First-principles data

## PdSrBaSi$_3$ [Fmmm, #69]
r2SCAN meta-GGA results
mean atomic volume: 24.6 Å3/atom

## Tc$_3$CrLi$_2$O$_8$ [R3m, #160]
r2SCAN+U results
mean atomic volume: 10.3 Å3/atom

## InMg$_4$La$_{15}$ [P4/mmm, #123]
r2SCAN meta-GGA results
mean atomic volume: 33.6 Å3/atom

## Ru$_3$NbGe$_2$ [P4/mmm, #123]
r2SCAN meta-GGA results
mean atomic volume: 14.3 Å3/atom

## Ga$_3$Au$_2$Zr$_2$ [Cmcm, #63]
r2SCAN meta-GGA results
mean atomic volume: 18.2 Å3/atom

## RhPuH$_4$ [Cmcm, #63]
r2SCAN meta-GGA results
mean atomic volume: 9.7 Å3/atom

## Pd$_3$IrAs$_8$ [R$\bar{3}$, #148]
r2SCAN meta-GGA results
mean atomic volume: 18.1 Å3/atom

## CuTl$_2$NaF$_8$ [P$\bar{1}$, #2]
r2SCAN+U results
mean atomic volume: 13.8 Å3/atom

## AgK$_2$CsI$_4$ [Cmcm, #63]
r2SCAN+rVV10 results
mean atomic volume: 43.2 Å3/atom

## Na2Pa2HfSe6 [C2/m]
r2SCAN+rVV10 results
mean atomic volume: 26.3 Å3/atom

## VPaKO$_5$ [C2/c, #15]
r2SCAN meta-GGA results
mean atomic volume: 16.5 Å3/atom

## Ni$_3$Li$_3$O$_3$F$_5$ [Cm, #8]
r2SCAN+U results
mean atomic volume: 10.0 Å3/atom

## AgTlLiBr$_3$ [P2$_1$/m, #11]
r2SCAN+rVV10 results
mean atomic volume: 27.1 Å3/atom

## Zr$_6$CBi [R$\bar{3}$, #148]
r2SCAN meta-GGA results
mean atomic volume: 21.4 Å3/atom

## NiBaGe [C2/m, #12]
r2SCAN meta-GGA results
mean atomic volume: 25.3 Å3/atom
observed: NiBaGe (Pnma): volume = 25.03 Å³/atom (293 K, diffraction)

## C$_{11}$H$_9$N$_3$O$_2$ [P2$_1$, #4]
r2SCAN+rVV10 results
mean atomic volume: 9.2 Å3/atom

## LiPaS3 [C2/m]
r2SCAN+rVV10 results
mean atomic volume: 24.2 Å3/atom

## TlNa$_3$O$_2$ [Pnma, #62]
r2SCAN meta-GGA results
mean atomic volume: 17.0 Å3/atom
observed: volume = 17.18 Å³/atom (diffraction)

## HgLi$_2$GeSe$_4$ [I$\bar{4}$2m, #121]
r2SCAN+rVV10 results
mean atomic volume: 24.2 Å3/atom

## MgGeP$_2$O$_8$ [C2/m, #12]
r2SCAN meta-GGA results
mean atomic volume: 10.5 Å3/atom

## C19H15N3O3 [P-1]
r2SCAN+rVV10 results
mean atomic volume: 9.3 Å3/atom

## PtPd$_2$Mn [P4/mmm, #123]
r2SCAN meta-GGA results
mean atomic volume: 14.9 Å3/atom

## Fe$_3$MnCa$_4$O$_{10}$ [P2$_1$/c, #14]
r2SCAN+U results
mean atomic volume: 12.4 Å3/atom

## Al$_2$PuCmO$_6$ [Cm, #8]
r2SCAN meta-GGA results
mean atomic volume: 10.6 Å3/atom

## YLa$_{14}$Ba [Amm2, #38]
r2SCAN meta-GGA results
mean atomic volume: 39.0 Å3/atom

## NpAc$_2$O$_6$ [Pnnm, #58]
r2SCAN+U results
mean atomic volume: 20.1 Å3/atom

## Y8GeSi3Se4 [R-3m]
r2SCAN meta-GGA results
mean atomic volume: 25.0 Å3/atom

## CaSrSi$_2$ [Pmc2$_1$, #26]
r2SCAN meta-GGA results
mean atomic volume: 25.7 Å3/atom

## SnCr$_2$ZnO$_6$ [R3, #146]
r2SCAN+U results
mean atomic volume: 10.5 Å3/atom

## NiDyB$_4$ [I4/mmm, #139]
r2SCAN meta-GGA results
mean atomic volume: 9.9 Å3/atom

## PuInCaCl$_6$ [P$\bar{3}$1c, #163]
r2SCAN+U results
mean atomic volume: 33.0 Å3/atom

## Al$_4$PtCeGe$_2$ [R$\bar{3}$m, #166]
r2SCAN meta-GGA results
mean atomic volume: 20.2 Å3/atom